Formula, Symmetry, System, experiment, Theory, Remark, Result
Cs2GeCl5Br, I4mm, -, -, vdW-DF2, -, modulus of rigidity (Hill average) 6.81 GPa; Hill-averaged Young's modulus 17.68 GPa; C11 24.78 GPa; C12 7.53 GPa; C13 11.89 GPa
NbMo2, Cmcm, at 2 GPa, -, LDA, -, D(E) averaged from about 0.2 eV below to about 0.2 eV above EF 0.525 states/eV per atom
Mo2Pt3Ni, P-6m2, -, -, HSE06, -, formation energy from the elements -0.08 eV/atom
MgZnO2, P-4m2, "-4.5% biaxial strain in the (001) plane, other dimensions held", "MgZnO2 (alloy, P63mc): band gap 4.5 eV (film)", WC, -, calculated direct band gap 1.805 eV
Cs3KLi2P2, Pm, -, -, PBEsol, doubtful, ε(0) 15.7
AgScTe2, P-4m2, -, -, r2SCAN, -, density ρ 4.982 g/cm^3; avg. NN distance rNN 2.804 Å; unit-cell parameter a 4.608 Å; unit-cell parameter c 6.404 Å; Sc-site bond length averaged over the 4 nearest neighbours 2.802 Å
SrLaNO, R3m, -, -, PBEsol, -, ε(0) 42.6
NiCu2Sn, P4/mmm, -, NiCu2Sn (Fm-3m): volume 13.26 Å³/atom (diffraction), vdW-DF-C09, -, V/N 13.3 Å^3/atom